Computed values

formula & space group & case & method & remark & result & measured \\
\hline
β-H2CoO2 & - & 2D sheet, 4-layer-thick film & rev-vdW-DF2 & - & density of states within about 0.2 eV of the Fermi energy 0.901 states/eV per atom; spin polarization near the Fermi level -99.87 %; largest local magnetic moment (spin contribution) 2.611 Bohr magnetons & - \\
MoMnFeGa & F-43m & - & r2SCAN meta-GGA & - & density of states within about 0.2 eV of the Fermi energy 0.186 states/eV per atom; mean Fermi speed 2.982 10⁵ m/s; Hill shear modulus 129.2 GPa; Young's modulus (Voigt–Reuss–Hill average) 331.4 GPa; c11 406.4 GPa; c12 178.2 GPa & - \\
(11-20) Zr3N2 surface & R3m & film thickness 8.0 Å & r²SCAN+SOC & - & density of states within about 0.2 eV of the Fermi energy 0.662 states/eV per atom & - \\
(1 0 0) Sc4Ga2O surface & I4/mmm & film thickness 4.2 Å & DFT-LDA & - & density of states within about 0.2 eV of the Fermi energy 0.812 states/eV per atom & - \\
(1 1 0) Ti8C3N2 surface & C2/m & film thickness 15.4 Å & r²SCAN+D3(BJ)-ATM & - & density of states within about 0.2 eV of the Fermi energy 0.660 states/eV per atom & - \\
Ti5Ir6Zn & Immm & (001) surface, 6.2 Å film & DFT-LDA & - & density of states within about 0.2 eV of the Fermi energy 0.952 states/eV per atom & - \\
(0001) Mg4In3 surface & P6_3/m & film thickness 7.9 Å & DFT (PBEsol) & doubtful & density of states within about 0.2 eV of the Fermi energy 0.389 states/eV per atom & - \\
NiPt & I41/amd & - & DFT (PBEsol) & - & density of states within about 0.2 eV of the Fermi energy 1.456 states/eV per atom; mean Fermi speed 2.515 10⁵ m/s; spin polarization near the Fermi level -43.17 %; largest local magnetic moment (spin contribution) 0.658 Bohr magnetons; orbital contribution to the magnetic moment of the most magnetic element -0.016 Bohr magnetons & Ni0.5Pt0.5 (alloy, Fm-3m): ordered moment = 0.28 μB (for Ni, magnetic diffuse neutron scattering) \\
(11-20) perovskite LaNiO3 surface & R-3c & film thickness 10.8 Å & DFT (PBEsol) & - & density of states within about 0.2 eV of the Fermi energy 0.436 states/eV per atom & - \\
LaCu2F6 & C2/m & (010) surface, 4.1 Å film & DFT (PBEsol) & - & density of states within about 0.2 eV of the Fermi energy 0.610 states/eV per atom; spin polarization near the Fermi level -100 %; largest local magnetic moment (spin contribution) 0.405 Bohr magnetons & - \\
Au8Sn & I4/mmm & - & HSE06 hybrid DFT & doubtful & density of states within about 0.2 eV of the Fermi energy 0.236 states/eV per atom & - \\
Cu3Si & Pm-3m & - & BEEF-vdW & - & density of states within about 0.2 eV of the Fermi energy 0.283 states/eV per atom; mean Fermi speed 9.998 10⁵ m/s & - \\